Simulation summary

Compound; Space group; System; Method; Remark; Result; measured
Zr3Hf3SiC2N3; No. 8; under biaxial strain of +0.8% in the (001) plane; PBEsol; -; "cell length a 5.836 angstrom; lattice parameter b 10.09 angstrom; c-axis lattice parameter 5.725 angstrom; theoretical density 9.469 g/cm3; mean distance to the closest neighbouring atom 2.250 angstrom; min. C–1NN distance 2.299 angstrom"; -
MgZn2O3; I-4m2; +0.5% biaxial strain in the (100) plane; HSE06@PBE; -; computed electronic band gap 3.2 eV; MgZn2O3 (alloy, P63mc): band gap = 3.99 eV (film, optical transmission)
Ga2InP3; No. 36; uniaxially strained by +2% along [100], zero transverse strain; PBE; -; "directional harmonic mean hole mass ⟨1/mh*⟩⁻¹ 0.192 mₑ; energy difference ΔE with respect to the unstrained lattice 3.322 meV/atom; axial stress under uniaxial loading (tensile positive) 2.440 GPa"; -
PtHfSe2Te2; No. 6; -; PBE+D3(BJ); doubtful; direction-averaged resistivity scaling figure of merit (ρ0λ) 57.69 10⁻¹⁶ Ω m²; -
Ti3CN2; No. 71; under biaxial strain of -2.4% in the (010) plane; PBEsol; -; V/N 9 Å³ per atom; -
NaSbO3; No. 63; -; r2SCAN+D3(BJ); -; computed Eg^dir 1.736 eV; NaSbO3 (ilmenite, R-3): band gap = 3.6 eV
ZnSiO3 ilmenite; -; -; WC; -; total energy with respect to the C2/m structure -108.2 meV/atom; -
VTiO4; No. 14; -; LAK; doubtful: it includes the strain energy of another functional's geometry; heat of formation -3.1 eV/atom; -
TiCuAl4; Cmme; -; PBEsol; -; computed electronic band gap 0.0 eV; -
Ru2NiCu; R-3m; -; PBEsol; -; heat of formation 0.2 eV/atom; -
ordered WSe0.5Te1.5; No. 6; -; rev-vdW-DF2; -; V/N 25 Å³ per atom; -
ordered GaTe0.25Se0.5S0.25; No. 156; ε_biax = -3.6% in the (0001) plane, all other strains zero; HSE06@PBE; -; computed Eg^dir 1.248 eV; -